orthorhombic Nb₄V₂Si₅ in Ibam | DFT-r2SCAN | e-ph-limited resistivity at 300 K, minimised over current direction 58.39 μΩ·cm
tetragonal Hf₂NbTc₃ in P4/mmm | r2SCAN+rVV10 | ρ_calc 12.39 g/cm³ | E_compound − E_competing phases -1 meV per atom | energy of cohesion 7.18 eV/atom | density of states at the Fermi energy 0.80 per eV per atom
tetragonal Hg₂CdZnS₄ in I4̄, temperature: 600, bands: hse06, carriers: electrons, doping: 19 | perturbation theory (r2SCAN) | electronic relative permittivity εel provided to AMSET 7.2
trigonal In₂Te in P3̄m1 | HSE06+D3 | ρ_calc 6.90 g/cm³ | E_compound − E_competing phases 45 meV per atom; vs experimental value: In2Te (phase not stated): density 6.47 g/cm³
orthorhombic Sc₅Bi₂ in Cmcm | r2SCAN+rVV10 (remark: the magnetic order is undecided) | largest site-resolved magnetic moment 0.34 Bohr magnetons | magnetization 0.04 T | magnitude of the spin polarization at the Fermi level 13 % | min(E_non-FM) − EFM -1 meV per magnetic atom
Ti7W8 in P42/mnm, (310) surface | DFT-r2SCAN | surface energy γ 2.73 J/m^2
cubic ThAs in Fm3̄m | DFT-r2SCAN | mean atomic volume 27.1 Å³ per atom; vs experimental value: volume 26.62 Å³/atom (diffraction)
BiScO3 in C2/c | HSE06, of the electrons alone, at long wavelengths | optical birefringence 0.091 | refractive index (RI) 2.196
Rb2SrSnTe4 in I-42m | DFT-r2SCAN | mean atomic volume 39.8 Å³ per atom
monoclinic Mg₂GeSiN₄ in Pc | DFT-HSE06 | computed band-gap energy 4.89 eV
apatite-type Sr₅V₃O₁₂F, (112̄0) facet | DFT-r2SCAN | surface energy γ 0.80 J/m^2
BiSbTe2S in R3m | r2SCAN+rVV10 | mean atomic volume 30.9 Å³ per atom
AgCuCdSiS4 in I-4 | DFT-r2SCAN | largest eigenvalue of κ_lat (r2SCAN, phonon BTE, T = 300 K) 1.78 W/(m K)
orthorhombic Dy₃BiO₄Cl₄ in Amm2 | DFT-HSE06 (remark: 4f levels left out) | computed band-gap energy 5.36 eV
cubic Zn₃BeSe₄ in P4̄3m | G0W0@r2SCAN (with r2SCAN's spin-orbit coupling added) | computed spin-orbit-corrected G0W0 minimum direct gap 3.28 eV | computed offset of the smallest direct gap above the band gap in G0W0 with SOC 0.00 eV
monoclinic Mg₂FeNb₂O₈ in C2/c | r2SCAN+U | mean atomic volume 11.2 Å³ per atom
monoclinic La₄CoSn in C2/m, (6 0 1̄) facet | DFT-r2SCAN | surface energy γ 0.73 J/m^2
2H-SnS₂ in P3̄m1, gap: HSE06 | r2SCAN with the gap of HSE06, with independent particles | max. principal optical refractive index extrapolated to zero photon energy 2.71 | Wemple–DiDomenico oscillator energy 5.8 eV
Al2Se5 in C2/m | DFT-r2SCAN | computed EP at the smallest direct gap 0.00 eV
ZrPt in Cmcm | optB86b-vdW | net spin moment 0.00 Bohr magnetons per atom
orthorhombic La₄HgTe₃ in Cmmm | isotropic Eliashberg theory in r2SCAN | superconducting critical temperature Tc from the isotropic Eliashberg equations 0.0 K
Pd5Ag2Sn in I4/mmm | DFT-r2SCAN | second-highest principal plasma energy divided by the highest 0.97 | flat-surface solar absorptance 33 % | visible light transmission (VLT) at 10 nm film thickness 25 % | plasmonic figure of merit −ε′/ε″ at 633 nm 0.49 | reflectance R at λ = 633 nm 65 % | difference in reflectivity between polarization directions at a wavelength of 633 nm 6 points
cubic TaNi₄Al₃ in Im3̄m, (2 1 1) facet, no spin | DFT-r2SCAN | work function φ 4.59 eV
rhombohedral NaInS₂ in R3̄m | derived from AMSET without the carriers' screening of phonons (r2SCAN's bands fitted to HSE06's, with spin-orbit coupling), and from the phonons' Boltzmann equation (r2SCAN+rVV10) | ZT_max (n-type, T = 600 K, κph scaled from 300 K) 0.23
orthorhombic Pd₄GeSb in Pnma, (0 0 1) facet | DFT-r2SCAN | surface energy γ 0.97 J/m^2
monoclinic Ga₅P₃Te₃ in Cm | G0W0 with spin-orbit coupling | computed band-gap energy 1.26 eV
hexagonal Laves phase HfCr₂ | DFT-r2SCAN | mean atomic volume 15.0 Å³ per atom
orthorhombic TaAl in Cmmm, (0 1 0) facet | DFT-r2SCAN | surface energy γ 2.19 J/m^2
LaRhF6 in R-3 | DFT-r2SCAN | compression modulus 18 GPa
MgB2O4 in Pbcn | DFT-r2SCAN | ρ_calc 2.69 g/cm³ | E_compound − E_competing phases 69 meV per atom | energy of cohesion 6.33 eV/atom
wolframite-type GaTaO₄ | Boltzmann equation in r2SCAN | Wigner coherence term as a fraction of the total lattice thermal conductivity at 300 K (r2SCAN, Boltzmann transport) 4.84 % | κL anisotropy (max/min) at 300 K from the r²SCAN phonon BTE 1.72 | smallest principal value of the lattice thermal conductivity tensor at 300 K from the Boltzmann transport equation with r²SCAN 6.74 W/(m K) | mean relative phonon linewidth at 300 K (r2SCAN) 1.9 % | average lattice thermal conductivity at 300 K (r2SCAN) 9.45 W/(m K)
hexagonal Fe₃Ge, j: 1.4, double counting: fixed, bands: r2scan, kelvin: 600 | r2SCAN+DMFT at 600 K with J = 1.4 eV and a fixed double counting | change in resistivity ρ on lowering the assumed scattering rate from Γ to Γ/10 1 % | paramagnetic-state power factor at 600 K from dynamical mean-field theory 0.2 μW/(cm K²) | κe(600 K) from paramagnetic DMFT 8.2 W/(m K)